Calculated properties

As measured, unstrained Se (P21/c) has a volume of 29.25 Å³/atom (150 K, diffraction). At the rev-vdW-DF2 level, selenium (Se) in C2221, No. 20 (+1% uniaxial strain along [100]) shows a volume of 28.5 Å³/atom.
According to PBEsol, ScNb3C2P2 in P3m1 (-0.5% uniaxial strain along [1-100]) has a volume of 13.6 Å³/atom.
According to r2SCAN+rVV10, Hf2MoSe2Te4 in P3m1, No. 156 has a density of 7.412 g/cm³, a mean distance to the nearest neighbour of 2.779 Å, a lattice constant a of 3.691 Å, a lattice constant c of 21.30 Å and a mean distance from the Hf site to its 6 nearest neighbours of 2.851 Å.
At the MS0 level, CdTi2C in R-3m, No. 166 (on the lattice of MgTi2C) shows a density of states within about 0.2 eV of the Fermi level of 0.476 states/eV per atom and a mean Fermi velocity of 3.671 10⁵ m/s.
At the HSEsol level, YTiZr6Cu4 in I4mm, No. 107 shows a density of states within about 0.4 eV of the Fermi level of 0.459 states/eV per atom.
At the r2SCAN level, Li2CdSiTe4 in I-42m, No. 121 (-1.5% uniaxial strain along [001]) shows an energy relative to the unstrained cell of 0.593 meV/atom and a uniaxial stress, positive in tension of -0.374 GPa.
In the lab, unstrained Fe2AlB2 (Cmmm) shows a band gap of 0 eV (metallic, no gap). According to PBEsol, Fe2AlB2 MAB phase (+3.6% uniaxial strain along [100], other dimensions held) has a calculated band gap of 0.00 eV.
According to r2SCAN, Lu3O4At in P4/mmm, No. 123 has an elastic constant C33 of 89.97 GPa, an elastic constant C44 of 12.15 GPa and a Poisson's ratio (Hill average) of 0.292.
At the r2SCAN level, Ta4Cr3C7 in R3 (spins parallel) shows a net magnetic moment of 0.53 μB/atom.
At the MACE-MPA-0 (machine-learned potential) level, La2MnO4 in I4/mmm shows a volume of 14.4 Å³/atom.
According to PBEsol, Co3Ge2S2 in R-3m, No. 166 (+2.25% shear strain between [0001] and [1-100]) has a net magnetic moment of 0.06 μB/atom.
At the r2SCAN level, Ta3ReS6Se2 in Imm2, No. 44 (+3% biaxial strain in the (010) plane, other dimensions held) shows a density of states within about 0.4 eV of the Fermi level of 0.381 states/eV per atom.
According to BLYP, YPt2Al in P63/mmc has a density of states within about 0.2 eV of the Fermi level of 0.525 states/eV per atom.
At the HLE17 level, C7H4F2Se in P21/m (at 1 GPa) shows a calculated band gap of 1.32 eV.
At the PET-MAD-S 1.6 (machine-learned potential) level, BaP in P-6m2 shows a volume of 33.1 Å³/atom.
According to PET-OMat-S (machine-learned potential), FeIr2Co in Pmmn, No. 59 has a volume of 12.6 Å³/atom.